At the revPBE level, ordered Si0.5Ge0.5 (P-3m1) (remark: without LO-TO splitting) shows a top optical phonon of 460 cm-1. Experiment gives Si0.5Ge0.5 (diamond-type random alloy, Fd-3m) a highest zone-centre phonon of 490 cm⁻¹ (film, 300 K, Raman scattering).
According to r²SCAN, ErTiC4 (Pmmm) (on the lattice of ErHfC4) has a net moment of 0.5 μB/atom.
According to r2SCAN+rVV10, WNbSSe3 (P3m1) (-0.5% biaxial strain in the (0001) plane) has a calculated band gap of 0.0 eV.
According to LDA, Ga3PAs2 (Imm2) has an energy of formation of -0.4 eV/atom.
At the vdW-DF-C09 level, Al8Cu3Pt2Co3 (Pmm2) shows a density of states within about 0.4 eV of the Fermi level of 0.401 states/eV per atom.
According to CHGNet 0.3.0 (machine-learned potential), Ni3La4O8 (I4/mmm) (+2% biaxial strain in the (001) plane) has an energy relative to the unstrained cell of 7.120 meV/atom and a mean in-plane stress, positive in tension of 3.905 GPa.
At the LDA level, berndtite (SnS2) (P-3m1) (-2.4% biaxial strain in the (0001) plane) shows a volume of 21 Å³/atom.
According to PBE, Al6PAs3Sb2 (P3m1) (-0.8% biaxial strain in the (10-10) plane) has a volume of 25 Å³/atom.